Q: What does AM05 give for rhombohedral lithium scandium bismuth oxide (LiSc2BiO6) [R3] ((0001) in-plane biaxial strain of -0.75%) (remark: doubtful)?
A: The electron effective mass m* is 1.38 mₑ.

Q: What does revTPSS give for RuAl2 [I4/mmm] (+1% uniaxial strain along [001], other dimensions held)?
A: The strain energy is 1.162 meV atom⁻¹ and the axial stress under uniaxial loading (tensile positive) is 2.749 GPa.

Q: What does HSE06 give for trigonal CrSeS [P3m1]?
A: The magnetic moment is 0.8 μB/atom.

Q: What does r2SCAN give for Sc4ZrNi5 [P4/mmm]?
A: The crystal density is 5.920 g cm⁻³, the average distance from each atom to its closest neighbor is 2.723 Å, the cell parameter a is 3.151 Å, the lattice constant c is 15.95 Å and the mean Zr-site bond distance (CN = 8) is 2.705 Å.

When InS (Pnnm) is measured, the volume is 23.29 Å³/atom (diffraction).
Q: What does TM give for tetragonal indium monosulfide [I4/mmm]?
A: The volume per atom is 22 A^3/atom.

Q: What does HSE06 give for CoAuCu3In [P3m1]?
A: The computed band gap is 0.0 eV.

Q: What does PBEsol give for monoclinic lutetium magnesium fluoride (LuMgF5) [C2/c]?
A: The hole conductivity effective mass (directional harmonic mean) is 4.435 mₑ.

Task: estimate the r2SCAN+D3(BJ) result for rhombohedral tin titanium sulfide (SnTi3S8) [R-3m].
Answer: enthalpy of formation -1.3 eV/atom

Task: estimate the r2SCAN result for a 2D sheet of zirconium triselenide (biaxial strain ε_∥ = +4.8%).
Answer: E_vac − E_CBM 4.5 eV

Task: estimate the HSE06 result for monoclinic intermetallic Co2Pt2Cu3 [C2/m] ((001) in-plane biaxial strain of -0.75%).
Answer: computed band gap 0.0 eV

Task: estimate the optB88-vdW result for tetragonal cesium superoxide (+2.4% biaxial strain parallel to (001), zero out-of-plane strain) (remark: doubtful: the average over energy may be far from the value at the Fermi level itself, and can even change the other way).
Answer: DOS near E_F (about ±0.2 eV) 2.338 states/eV per atom

Q: What does LDA give for trigonal manganese gallium silicide (Mn2Ga2Si) [P-3m1] (FM) (remark: doubtful: it includes the strain energy of another functional's geometry)?
A: The enthalpy of formation is -0.2 eV/atom.

Task: estimate the LDA result for monoclinic C11H7N [P21].
Answer: computed band gap 2.5 eV

Q: What does r2SCAN give for SnGe4Si7 [P3m1] (remark: doubtful: the gap is so narrow that the bands may be crossed or inverted)?
A: The computed E_g^dir is 0.374 eV.

Task: estimate the optPBE-vdW result for trigonal Ti9Cd3CN2 [P-3m1] (remark: doubtful: it includes the strain energy of another functional's geometry).
Answer: enthalpy of formation -0.7 eV/atom

Task: estimate the TASK result for Cs2LiYI6 [Fm-3m] (-1% uniaxial strain along [110]) (remark: doubtful).
Answer: electron effective mass m* 1.20 mₑ

Q: What does r2SCAN give for trigonal Pb3Zn3SeTe5 [P3m1]?
A: The computed band gap is 0.2 eV.

In the lab, UPdIn (P-62m) shows a saturation moment per atom of 0.1 μB (ZrNiAl type, single crystal, square-up +-++- structure below 8.5 K, neutron diffraction).
Task: estimate the optB88-vdW+SOC result for hexagonal intermetallic UPdIn [P-62m].
Answer: magnetic moment 0.7 μB/atom

Task: estimate the optB88-vdW result for trigonal CsCaSbCl6 [P312].
Answer: electron effective mass m* 1.12 mₑ

Task: estimate the PBEsol result for Ag6BiSbTe4Se4 [P1].
Answer: enthalpy of formation 0.0 eV/atom

As measured, SnS (orthorhombic layered, Pnma) has a band gap of 1.15 eV (80 K, optical absorption).
Q: What does rev-vdW-DF2 give for monoclinic tin monosulfide [P21/m]?
A: The computed band gap is 0.3 eV.

Task: estimate the WC result for VMn2Si [P4/mmm] (+3% biaxial strain in the (001) plane, other dimensions held).
Answer: DOS near E_F (about ±0.2 eV) 0.758 states/eV per atom, average electron speed at the Fermi level 2.355 10⁵ m/s, spin polarization near E_F -72.37 %, largest atomic spin magnetic moment 0.643 μB, magnetocrystalline anisotropy energy (MAE, easy axis positive) -0.009 meV atom⁻¹ and E_MCA/V (easy axis positive) -0.118 MJ/m³

Task: estimate the r2SCAN+rVV10 result for monoclinic AgFeBr2I2 [C2] (remark: doubtful: it includes the strain energy of another functional's geometry).
Answer: enthalpy of formation -0.7 eV/atom

Task: estimate the r2SCAN result for orthorhombic intermetallic NiAuSn8 [C222].
Answer: distance from Sn to its farthest first-shell neighbor 3.256 Å